First-principles data

Compound, Symmetry, Case, Theory, Remark, Result, expt.
WO₂ (tungsten dioxide), Fm3̄m, -, r2SCAN meta-GGA, -, enthalpy of formation -1.53 eV/atom, "WO2 (monoclinic, P21/c): formation enthalpy = -589.5 kJ/mol, or -2.037 eV/atom (298 K)"
Co₄Al₃, I4/mmm, -, DFT (PBEsol), -, DOS within ~0.2 eV of EF 1.046 states/eV per atom; spin polarisation in the vicinity of the Fermi level -55.73 %; maximum site-projected spin moment 1.262 μB, -
Mo6Al7, R-3m, +1% uniaxial strain along [0001], r2SCAN+D3(BJ), -, average volume per atom 14.7 Å3/atom, -
alpha-krypton difluoride, -, pressure: 0.5 GPa, vdW-DF2, doubtful, directional harmonic mean hole mass ⟨1/mh*⟩⁻¹ 3.802 mₑ, -
ordered Ba₀.₇₅Sr₀.₂₅O, Cmmm, -, DFT (PBEsol), -, directional harmonic mean hole mass ⟨1/mh*⟩⁻¹ 0.925 mₑ, -
Nb₃W₆Ta₂Mo, Immm, pressure: 1.5 GPa, HISS, -, calculated band gap 0.00 eV, -
delafossite ScCuO2, R-3m, +3% biaxial strain in the (0001) plane, HSE06 hybrid DFT, -, average volume per atom 13.5 Å3/atom, unstrained ScCuO2 (R-3m): volume = 12.75 Å³/atom (diffraction)
Ti₂Pd₂GaSb, Ama2, pressure: 2.5 GPa, DFT (PBEsol), doubtful, electron effective mass m* 1.03 mₑ, -
Ag5PO4Te, P4/nmm, -, DFT (PBEsol), -, enthalpy of formation -0.85 eV/atom, -
Cs₂GeCl₅Br, I4mm, uniaxial [001] strain of -1.5%, HSE06 hybrid DFT, -, lattice parameter a 7.555 Å; unit-cell parameter c 10.32 Å; ρ 3.358 g/cm³; average nearest-neighbor distance ⟨dNN⟩ 2.640 Å; smallest first-neighbour distance of chlorine 2.291 Å; maximum distance from Cl to its first-shell neighbors 2.309 Å, -
2H-SnS2, P-3m1, +2.4% shear strain between [1-100] and [11-20], DFT-LDA, -, calculated band gap 1.26 eV, "unstrained SnS2 (P-3m1): band gap = 2.28 eV (single crystal, XPS and inverse photoemission)"
KLiZnTe2, I-4m2, -, PET-OMAD-S (machine-learned potential), -, Voigt–Reuss–Hill shear modulus 10.80 GPa; Young's modulus E in the Hill approximation 27.93 GPa; elastic modulus C11 54.30 GPa; elastic modulus C12 7.02 GPa; elastic modulus C13 11.64 GPa; elastic modulus C33 35.86 GPa, -